Computed values

* SnGe3 [I-42d, tetragonal]: PBEsol volume 25.5 Å³/atom
* LaMnGe [Pmmn, orthorhombic], two-up, two-down spin sequence: HSE06 density of states within about 0.4 eV of the Fermi level 0.492 states/eV per atom, spin polarisation near the Fermi level 2.24 %, largest spin moment on one atom 3.816 μB [observed: LaMnGe (P4/nmm): ordered moment = 3.58 μB (for Mn, 2 K, neutron powder diffraction)]
* 1T-platinum disulphide, [1-100]–[0001] shear strain: +2.25%: rVV10 energy relative to the unstrained cell 0.798 meV/atom, shear stress 0.583 GPa
* Sr2In2Se5 [Ima2]: HSE06 calculated band gap 0.83 eV